Simulation summary

r²SCAN+D3(BJ) predicts that a sheet of rhombohedral ordered GaTe0.5Se0.5 [R3m, no. 160] (3-layer) has a calculated band gap of 0.98 eV. In experiments on GaTe0.5Se0.5 (alloy, monoclinic, C2/m), the band gap is 1.8 eV (nanostructure, photoluminescence).
PBE predicts that the (001) surface of PdAu [P2/m] (11.5 Å film) (remark: doubtful: it includes the strain energy of another functional's geometry) has a surface energy σ of 1.13 J/m^2.